DFT results

When Cu₅FeO₈ (No. 216) is calculated with r2SCAN+U (remark: without scattering by spins), the κph,a (300 K, r2SCAN+U BTE) is 14.52 W/m-K, the lattice thermal conductivity along the b axis at 300 K (BTE, r2SCAN+U) is 14.52 W/m-K, the κL along c at 300 K (r2SCAN+U, phonon BTE) is 14.52 W/m-K, the lattice thermal conductivity along the most conductive direction at 300 K (BTE, r2SCAN+U) is 14.52 W/m-K and the directionally averaged isotopically pure lattice thermal conductivity κ_lat at 300 K from the Boltzmann transport equation with r²SCAN+U is 14.61 W/m-K.
We ran r2SCAN+U on LiNbO3-type FeScO₃ (No. 161) (remark: without scattering by spins) and found that its κph,a (300 K, r2SCAN+U BTE) is 12.26 W/m-K, its lattice thermal conductivity along the b axis at 300 K (BTE, r2SCAN+U) is 12.26 W/m-K, its κL along c at 300 K (r2SCAN+U, phonon BTE) is 12.10 W/m-K, its lattice thermal conductivity along the most conductive direction at 300 K (BTE, r2SCAN+U) is 12.26 W/m-K and its directionally averaged isotopically pure lattice thermal conductivity κ_lat at 300 K from the Boltzmann transport equation with r²SCAN+U is 12.22 W/m-K.
We ran r2SCAN+U on PaVO₅ (No. 15) and found that its κph,a (300 K, r2SCAN+U BTE) is 3.21 W/m-K, its lattice thermal conductivity along the b axis at 300 K (BTE, r2SCAN+U) is 0.88 W/m-K, its κL along c at 300 K (r2SCAN+U, phonon BTE) is 2.78 W/m-K, its lattice thermal conductivity along the most conductive direction at 300 K (BTE, r2SCAN+U) is 3.21 W/m-K, its r2SCAN+U BTE phonon MFP at 50% thermal conductivity accumulation at 300 K is 10.6 nm and its directionally averaged isotopically pure lattice thermal conductivity κ_lat at 300 K from the Boltzmann transport equation with r²SCAN+U is 2.26 W/m-K.
When CaMn2SnO6 (R3) is calculated with r2SCAN+U (remark: without scattering by spins), the κph,a (300 K, r2SCAN+U BTE) is 8.24 W/m-K, the lattice thermal conductivity along the b axis at 300 K (BTE, r2SCAN+U) is 8.24 W/m-K, the κL along c at 300 K (r2SCAN+U, phonon BTE) is 5.92 W/m-K, the lattice thermal conductivity along the most conductive direction at 300 K (BTE, r2SCAN+U) is 8.24 W/m-K and the directionally averaged isotopically pure lattice thermal conductivity κ_lat at 300 K from the Boltzmann transport equation with r²SCAN+U is 7.52 W/m-K.
We ran r2SCAN+U on murdochite-type Ni₆MnO₈ (No. 225) (remark: without scattering by spins) and found that its κph,a (300 K, r2SCAN+U BTE) is 16.65 W/m-K, its lattice thermal conductivity along the b axis at 300 K (BTE, r2SCAN+U) is 16.65 W/m-K, its κL along c at 300 K (r2SCAN+U, phonon BTE) is 16.65 W/m-K, its lattice thermal conductivity along the most conductive direction at 300 K (BTE, r2SCAN+U) is 16.65 W/m-K and its directionally averaged isotopically pure lattice thermal conductivity κ_lat at 300 K from the Boltzmann transport equation with r²SCAN+U is 16.95 W/m-K.
When Ni₄Nb₂O₉ (No. 165) is calculated with r2SCAN+U (remark: without scattering by spins), the κph,a (300 K, r2SCAN+U BTE) is 7.15 W/m-K, the lattice thermal conductivity along the b axis at 300 K (BTE, r2SCAN+U) is 7.15 W/m-K, the κL along c at 300 K (r2SCAN+U, phonon BTE) is 6.56 W/m-K, the lattice thermal conductivity along the most conductive direction at 300 K (BTE, r2SCAN+U) is 7.15 W/m-K and the directionally averaged isotopically pure lattice thermal conductivity κ_lat at 300 K from the Boltzmann transport equation with r²SCAN+U is 7.05 W/m-K.
We ran r2SCAN+U on Cr6O11 (P-1) (remark: without scattering by electrons or spins) and found that its κph,a (300 K, r2SCAN+U BTE) is 20.50 W/m-K, its lattice thermal conductivity along the b axis at 300 K (BTE, r2SCAN+U) is 19.25 W/m-K, its κL along c at 300 K (r2SCAN+U, phonon BTE) is 19.04 W/m-K, its lattice thermal conductivity along the most conductive direction at 300 K (BTE, r2SCAN+U) is 24.45 W/m-K and its directionally averaged isotopically pure lattice thermal conductivity κ_lat at 300 K from the Boltzmann transport equation with r²SCAN+U is 20.50 W/m-K.
When Mg₂MnAsO₆ (No. 1) is calculated with r2SCAN+U (remark: without scattering by spins), the κph,a (300 K, r2SCAN+U BTE) is 13.83 W/m-K, the lattice thermal conductivity along the b axis at 300 K (BTE, r2SCAN+U) is 12.45 W/m-K, the κL along c at 300 K (r2SCAN+U, phonon BTE) is 14.10 W/m-K, the lattice thermal conductivity along the most conductive direction at 300 K (BTE, r2SCAN+U) is 14.22 W/m-K and the directionally averaged isotopically pure lattice thermal conductivity κ_lat at 300 K from the Boltzmann transport equation with r²SCAN+U is 12.79 W/m-K.
When Ca₂NiWO₆ (No. 14) is calculated with r2SCAN+U (remark: without scattering by spins), the κph,a (300 K, r2SCAN+U BTE) is 5.07 W/m-K, the lattice thermal conductivity along the b axis at 300 K (BTE, r2SCAN+U) is 4.68 W/m-K, the κL along c at 300 K (r2SCAN+U, phonon BTE) is 5.23 W/m-K, the lattice thermal conductivity along the most conductive direction at 300 K (BTE, r2SCAN+U) is 5.61 W/m-K and the directionally averaged isotopically pure lattice thermal conductivity κ_lat at 300 K from the Boltzmann transport equation with r²SCAN+U is 5.13 W/m-K.
We ran r2SCAN+U on Ruddlesden-Popper Sr₃Fe₂O₆ (remark: without scattering by spins) and found that its κph,a (300 K, r2SCAN+U BTE) is 5.56 W/m-K, its lattice thermal conductivity along the b axis at 300 K (BTE, r2SCAN+U) is 5.56 W/m-K, its κL along c at 300 K (r2SCAN+U, phonon BTE) is 4.24 W/m-K, its lattice thermal conductivity along the most conductive direction at 300 K (BTE, r2SCAN+U) is 5.56 W/m-K and its directionally averaged isotopically pure lattice thermal conductivity κ_lat at 300 K from the Boltzmann transport equation with r²SCAN+U is 5.13 W/m-K.
We ran r2SCAN+U on inverse spinel NiGa₂O₄ (No. 74) (remark: without scattering by spins) and found that its κph,a (300 K, r2SCAN+U BTE) is 35.70 W/m-K, its lattice thermal conductivity along the b axis at 300 K (BTE, r2SCAN+U) is 35.34 W/m-K, its κL along c at 300 K (r2SCAN+U, phonon BTE) is 36.74 W/m-K, its lattice thermal conductivity along the most conductive direction at 300 K (BTE, r2SCAN+U) is 36.74 W/m-K and its directionally averaged isotopically pure lattice thermal conductivity κ_lat at 300 K from the Boltzmann transport equation with r²SCAN+U is 36.50 W/m-K. In experiments on NiGa2O4 (alloy, Fd-3m), the thermal conductivity is 4 W/(m K) (film, 40 nm, 295 K, time-domain thermoreflectance) and the thermal conductivity is 9 W/(m K) (film, 50 nm, 295 K, time-domain thermoreflectance).
We ran r2SCAN+U on Cu11O2(AsO4)6 (P-1) (remark: without scattering by spins) and found that its κph,a (300 K, r2SCAN+U BTE) is 1.87 W/m-K, its lattice thermal conductivity along the b axis at 300 K (BTE, r2SCAN+U) is 1.79 W/m-K, its κL along c at 300 K (r2SCAN+U, phonon BTE) is 2.12 W/m-K, its lattice thermal conductivity along the most conductive direction at 300 K (BTE, r2SCAN+U) is 2.12 W/m-K and its directionally averaged isotopically pure lattice thermal conductivity κ_lat at 300 K from the Boltzmann transport equation with r²SCAN+U is 1.92 W/m-K.
We ran r2SCAN+U on V₃Si₂O₈ (No. 7) (remark: without scattering by spins) and found that its κph,a (300 K, r2SCAN+U BTE) is 14.86 W/m-K, its lattice thermal conductivity along the b axis at 300 K (BTE, r2SCAN+U) is 14.59 W/m-K, its κL along c at 300 K (r2SCAN+U, phonon BTE) is 14.71 W/m-K, its lattice thermal conductivity along the most conductive direction at 300 K (BTE, r2SCAN+U) is 14.93 W/m-K and its directionally averaged isotopically pure lattice thermal conductivity κ_lat at 300 K from the Boltzmann transport equation with r²SCAN+U is 14.66 W/m-K.
We ran r2SCAN+U on CrUO4 (Pbcn) (remark: without scattering by spins) and found that its κph,a (300 K, r2SCAN+U BTE) is 13.19 W/m-K, its lattice thermal conductivity along the b axis at 300 K (BTE, r2SCAN+U) is 7.32 W/m-K, its κL along c at 300 K (r2SCAN+U, phonon BTE) is 11.84 W/m-K, its lattice thermal conductivity along the most conductive direction at 300 K (BTE, r2SCAN+U) is 13.19 W/m-K and its directionally averaged isotopically pure lattice thermal conductivity κ_lat at 300 K from the Boltzmann transport equation with r²SCAN+U is 10.84 W/m-K.
When NiAsO₃ (No. 1) is calculated with r2SCAN+U (remark: without scattering by spins), the κph,a (300 K, r2SCAN+U BTE) is 8.03 W/m-K, the lattice thermal conductivity along the b axis at 300 K (BTE, r2SCAN+U) is 5.38 W/m-K, the κL along c at 300 K (r2SCAN+U, phonon BTE) is 6.42 W/m-K, the lattice thermal conductivity along the most conductive direction at 300 K (BTE, r2SCAN+U) is 9.09 W/m-K and the directionally averaged isotopically pure lattice thermal conductivity κ_lat at 300 K from the Boltzmann transport equation with r²SCAN+U is 6.59 W/m-K.
We ran r2SCAN+U on Li₂CuW₂O₈ (No. 2) (remark: without scattering by spins) and found that its κph,a (300 K, r2SCAN+U BTE) is 5.18 W/m-K, its lattice thermal conductivity along the b axis at 300 K (BTE, r2SCAN+U) is 5.22 W/m-K, its κL along c at 300 K (r2SCAN+U, phonon BTE) is 4.35 W/m-K, its lattice thermal conductivity along the most conductive direction at 300 K (BTE, r2SCAN+U) is 6.23 W/m-K and its directionally averaged isotopically pure lattice thermal conductivity κ_lat at 300 K from the Boltzmann transport equation with r²SCAN+U is 4.72 W/m-K.
When MnTiO3 (R3c) is calculated with r2SCAN+U (remark: without scattering by spins), the κph,a (300 K, r2SCAN+U BTE) is 7.61 W/m-K, the lattice thermal conductivity along the b axis at 300 K (BTE, r2SCAN+U) is 7.61 W/m-K, the κL along c at 300 K (r2SCAN+U, phonon BTE) is 7.40 W/m-K, the lattice thermal conductivity along the most conductive direction at 300 K (BTE, r2SCAN+U) is 7.61 W/m-K and the directionally averaged isotopically pure lattice thermal conductivity κ_lat at 300 K from the Boltzmann transport equation with r²SCAN+U is 7.55 W/m-K.
We ran r2SCAN+U on alpha-CoV₂O₆ (remark: without scattering by spins) and found that its κph,a (300 K, r2SCAN+U BTE) is 4.03 W/m-K, its lattice thermal conductivity along the b axis at 300 K (BTE, r2SCAN+U) is 6.78 W/m-K, its κL along c at 300 K (r2SCAN+U, phonon BTE) is 3.94 W/m-K, its lattice thermal conductivity along the most conductive direction at 300 K (BTE, r2SCAN+U) is 6.78 W/m-K and its directionally averaged isotopically pure lattice thermal conductivity κ_lat at 300 K from the Boltzmann transport equation with r²SCAN+U is 4.69 W/m-K.
We ran r2SCAN+U on BaCu₂O₃ (No. 65) (remark: without scattering by spins) and found that its κph,a (300 K, r2SCAN+U BTE) is 9.15 W/m-K, its lattice thermal conductivity along the b axis at 300 K (BTE, r2SCAN+U) is 7.39 W/m-K, its κL along c at 300 K (r2SCAN+U, phonon BTE) is 3.72 W/m-K, its lattice thermal conductivity along the most conductive direction at 300 K (BTE, r2SCAN+U) is 9.15 W/m-K and its directionally averaged isotopically pure lattice thermal conductivity κ_lat at 300 K from the Boltzmann transport equation with r²SCAN+U is 6.79 W/m-K.
When Ag₂Cu₂O₃ (No. 141) is calculated with r2SCAN+U (remark: without scattering by spins), the κph,a (300 K, r2SCAN+U BTE) is 6.44 W/m-K, the lattice thermal conductivity along the b axis at 300 K (BTE, r2SCAN+U) is 6.44 W/m-K, the κL along c at 300 K (r2SCAN+U, phonon BTE) is 4.92 W/m-K, the lattice thermal conductivity along the most conductive direction at 300 K (BTE, r2SCAN+U) is 6.44 W/m-K and the directionally averaged isotopically pure lattice thermal conductivity κ_lat at 300 K from the Boltzmann transport equation with r²SCAN+U is 6.00 W/m-K.
When triclinic BiNiO₃ is calculated with r2SCAN+U (remark: without scattering by spins), the κph,a (300 K, r2SCAN+U BTE) is 3.52 W/m-K, the lattice thermal conductivity along the b axis at 300 K (BTE, r2SCAN+U) is 3.03 W/m-K, the κL along c at 300 K (r2SCAN+U, phonon BTE) is 3.04 W/m-K, the lattice thermal conductivity along the most conductive direction at 300 K (BTE, r2SCAN+U) is 3.89 W/m-K and the directionally averaged isotopically pure lattice thermal conductivity κ_lat at 300 K from the Boltzmann transport equation with r²SCAN+U is 3.22 W/m-K.
When Cr₂O(PO₄) (No. 15) is calculated with r2SCAN+U (remark: without scattering by spins), the κph,a (300 K, r2SCAN+U BTE) is 9.34 W/m-K, the lattice thermal conductivity along the b axis at 300 K (BTE, r2SCAN+U) is 4.93 W/m-K, the κL along c at 300 K (r2SCAN+U, phonon BTE) is 6.01 W/m-K, the lattice thermal conductivity along the most conductive direction at 300 K (BTE, r2SCAN+U) is 9.35 W/m-K and the directionally averaged isotopically pure lattice thermal conductivity κ_lat at 300 K from the Boltzmann transport equation with r²SCAN+U is 6.50 W/m-K.
When NiMnO₂F₂ (No. 13) is calculated with r2SCAN+U (remark: without scattering by spins), the κph,a (300 K, r2SCAN+U BTE) is 13.34 W/m-K, the lattice thermal conductivity along the b axis at 300 K (BTE, r2SCAN+U) is 13.96 W/m-K, the κL along c at 300 K (r2SCAN+U, phonon BTE) is 19.22 W/m-K, the lattice thermal conductivity along the most conductive direction at 300 K (BTE, r2SCAN+U) is 19.24 W/m-K and the directionally averaged isotopically pure lattice thermal conductivity κ_lat at 300 K from the Boltzmann transport equation with r²SCAN+U is 15.71 W/m-K.
When NiAs2O6 (P-31m) is calculated with r2SCAN+U (remark: without scattering by spins), the κph,a (300 K, r2SCAN+U BTE) is 26.07 W/m-K, the lattice thermal conductivity along the b axis at 300 K (BTE, r2SCAN+U) is 26.07 W/m-K, the κL along c at 300 K (r2SCAN+U, phonon BTE) is 15.09 W/m-K, the lattice thermal conductivity along the most conductive direction at 300 K (BTE, r2SCAN+U) is 26.07 W/m-K and the directionally averaged isotopically pure lattice thermal conductivity κ_lat at 300 K from the Boltzmann transport equation with r²SCAN+U is 22.61 W/m-K.